DFT results

Zr-Cu-Ga compound ZrCu2Ga2 (space group I4/mmm) by hybrid DFT (HSE06) → DOS within ~0.2 eV of EF 0.328 states/eV per atom
Hf3NiN (hafnium nickel nitride) (space group Cmcm) by DFT (r2SCAN) → DOS within ~0.2 eV of EF 0.426 states/eV per atom
Nb-W compound Nb4W (space group I4/m), +1.5% equibiaxial strain in (001), other strain components zero by DFT (r2SCAN) → DOS within ~0.2 eV of EF 1.178 states/eV per atom, E_strained − E_unstrained 10.45 meV per atom, average in-plane stress (σxx + σyy)/2 (tensile > 0) 6.018 GPa
Ir-Pt compound IrPt4 (space group I4/m), ε_[110] = -2%, uniaxial by MS-PBEl → DOS within ~0.2 eV of EF 1.436 states/eV per atom, E_strained − E_unstrained 5.483 meV per atom, σ (uniaxial, tension positive) -6.019 GPa
MgLaCo2P2 (magnesium lanthanum cobalt phosphide) (space group P-3m1) by DFT (LDA) → DOS within ~0.2 eV of EF 0.570 states/eV per atom
L12 Pt3Ag (space group Pm-3m), +2% uniaxial strain along [110], other dimensions held by WC+SOC → DOS within ~0.2 eV of EF 1.018 states/eV per atom, average Fermi velocity 3.498 10⁵ m/s
TiTaNi2Si2 (space group Amm2) by DFT-PBEsol → DOS within ~0.2 eV of EF 0.618 states/eV per atom, Hill shear modulus 55.26 GPa, Young's modulus (Voigt–Reuss–Hill average) 150.2 GPa, Poisson's ratio νH in the Hill approximation 0.359, polycrystalline longitudinal elastic wave velocity vl 5.491 km/s, aggregate shear-wave velocity VS 2.575 km/s
Y-Ni-Ga compound YNi4Ga (space group Cmmm), constrained to the YNi4Si lattice by DFT (r2SCAN) → DOS within ~0.2 eV of EF 0.501 states/eV per atom
Ti-Ru-Rh-Al compound TiRu2RhAl2 (space group Cmmm), ε_[010] = -1.2%, uniaxial by r2SCAN+SOC → DOS within ~0.2 eV of EF 0.361 states/eV per atom, E_strained − E_unstrained 1.849 meV per atom, σ (uniaxial, tension positive) -3.496 GPa
Zr4In2BN (space group P-3m1) by hybrid DFT (HSE06) → DOS within ~0.2 eV of EF 0.309 states/eV per atom
Sn3Si7 (tin silicide) (space group I-4m2), constrained to the Ge3Si7 lattice by hybrid DFT (HSE06) → DOS within ~0.2 eV of EF 0.116 states/eV per atom
Fe3Pt3Sb2As (space group P-6), constrained to the Fe3Ni3Sb2As lattice by r2SCAN+rVV10 → DOS within ~0.2 eV of EF 0.464 states/eV per atom, DOS spin polarization near EF -21.15 %, maximum local spin moment 2.711 Bohr magnetons
Nb-Ag-Ru compound NbAgRu (space group P63/mmc) by rVV10 → DOS within ~0.2 eV of EF 1.266 states/eV per atom
YIn2S3 (yttrium indium sulfide) (space group P-3m1), constrained to the YSc2S3 lattice by DFT (LDA) → DOS within ~0.2 eV of EF 0.520 states/eV per atom
CaAgLaGa (space group F-43m) by hybrid DFT (HSE06) → DOS within ~0.2 eV of EF 0.514 states/eV per atom, average Fermi velocity 5.262 10⁵ m/s
La2Rh4NiPdB2 (space group I4/mmm), ε_[001] = -3%, uniaxial by rev-vdW-DF2 → DOS within ~0.2 eV of EF 0.138 states/eV per atom
indium antimonide (space group P21/m) by DFT-PBEsol (remark: doubtful) → DOS within ~0.2 eV of EF 0.420 states/eV per atom
Mo2ZrCN2 (space group P3m1), constrained to the Hf2ZrCN2 lattice by OFR2 → DOS within ~0.2 eV of EF 0.644 states/eV per atom
Cr3N2 (chromium nitride) (space group R-3m), ε_[1-100] = -2.4%, uniaxial by r2SCAN+rVV10 → DOS within ~0.2 eV of EF 0.674 states/eV per atom, E_strained − E_unstrained 8.166 meV per atom, σ (uniaxial, tension positive) -12.83 GPa
Ta-Ni-Ga compound TaNi6Ga (space group P-6m2) by WC → DOS within ~0.2 eV of EF 0.445 states/eV per atom
Fe-Au compound FeAu (space group P4/nmm) by OFR2 → DOS within ~0.2 eV of EF 0.598 states/eV per atom, average Fermi velocity 4.853 10⁵ m/s, DOS spin polarization near EF -46.99 %, maximum local spin moment 2.683 Bohr magnetons [measured: FeAu (P4/mmm): ordered moment 2.5 μB (film, for Fe)]
Co2Al2Si (space group P-3m1), -2% uniaxial strain along [0001] by vdW-DF3-opt2 → DOS within ~0.2 eV of EF 0.605 states/eV per atom, E_strained − E_unstrained 4.614 meV per atom, σ (uniaxial, tension positive) -5.694 GPa
Au2In2B (gold indium boride) (space group Immm) by DFT (LDA) → DOS within ~0.2 eV of EF 0.306 states/eV per atom
Mg-Sc-Ti compound MgScTi (space group P3m1), constrained to the MgScZr lattice by revTPSS → DOS within ~0.2 eV of EF 1.166 states/eV per atom, average Fermi velocity 1.441 10⁵ m/s